Task: estimate the PET-MAD-S 1.6 (machine-learned potential) result for monoclinic ordered Ta0.5Nb0.5As0.25P0.75 (space group Cm).
Answer: bulk modulus K 169 GPa

Task: estimate the DFT-PBEsol result for monoclinic ordered Al0.5Ga1.5O3 (space group Cm).
Answer: volumetric mass density 5.333 g cm⁻³, average nearest-neighbor distance ⟨dNN⟩ 1.836 Å, a-axis lattice constant 12.20 Å, unit cell dimension b 3.025 Å, lattice constant c 5.767 Å and lattice angle β of the conventional cell 103.6 °

Q: What does DFT-PBE give for monoclinic ordered Sc0.8In0.2N (space group C2/m) ((001) biaxial strain, ε = -1.6%)?
A: The a-axis lattice constant is 10.49 Å, the unit cell dimension b is 3.179 Å, the lattice constant c is 7.902 Å, the volumetric mass density is 5.229 g cm⁻³, the average nearest-neighbor distance ⟨dNN⟩ is 2.219 Å and the shortest N–X distance (X in the first shell) is 2.197 Å.

Task: estimate the vdW-DF2 result for hexagonal ZrTiVN (space group P-6m2) ((0001) biaxial strain, ε = -2%).
Answer: volume per atom 15 Å3/atom

Task: estimate the DFT-PBEsol result for hcp elemental potassium.
Answer: DOS within ~0.2 eV of EF 0.735 states/eV per atom, average vF 7.928 10⁵ m/s, isotropically averaged Drude plasma energy 4.230 eV, bare in-plane plasma frequency ωp,ab 4.229 eV, ωp ∥ c 4.232 eV and ⟨ρλ⟩ (orientational average) 21.72 10⁻¹⁶ Ω m²
When K (Im-3m) is measured, the plasma energy is 3.84 eV (300 K, extrapolated from infrared, Drude fit from infrared) and the plasma energy is 3.94 eV (from optical plasma edge, core polarisation neglected).

Q: What does GFN1-xTB (tight binding) give for rhombohedral GeSi13 (space group R3m) ((0001) biaxial strain, ε = -1%)?
A: The hole eff. mass (directional harmonic avg.) is 0.299 m_e.

Task: estimate the DFT-r2SCAN result for rock-salt SnS (space group Fm-3m) (on the lattice of PbS).
Answer: bulk modulus K 42 GPa
When SnS (Pnma) is measured, the bulk modulus is 36.6 GPa (synchrotron powder XRD under pressure).

Task: estimate the RPBE result for C15 ZrMn2 (space group Fd-3m) (remark: doubtful: it includes the strain energy of another functional's geometry).
Answer: ΔEf -0.2 eV/atom
As measured, ZrMn2 (P63/mmc) has a formation enthalpy of -74.1 kJ/mol, or -0.256 eV/atom (powder, high-temperature direct synthesis calorimetry).

Q: What does DFT (LDA) give for cubic cadmium thioindate (space group Fd-3m)?
A: The volume per atom is 23 Å3/atom.
When it is measured, the volume is 22.48 Å³/atom (diffraction).

Task: estimate the DFT (LDA) result for GeSiO4 (space group C2).
Answer: calculated band-gap energy 4.0 eV

Task: estimate the DFT-PBEsol result for orthorhombic KAuTe5 (space group Ibam).
Answer: hole eff. mass (directional harmonic avg.) 0.358 m_e

Q: What does DFT-PBEsol give for orthorhombic GaAl2P3 (space group Imm2)?
A: The volumetric mass density is 2.945 g cm⁻³, the average nearest-neighbor distance ⟨dNN⟩ is 2.362 Å, the a-axis lattice constant is 3.862 Å, the unit cell dimension b is 11.59 Å, the lattice constant c is 5.459 Å and the average nearest-neighbor distance at the 4-coordinate P site is 2.365 Å.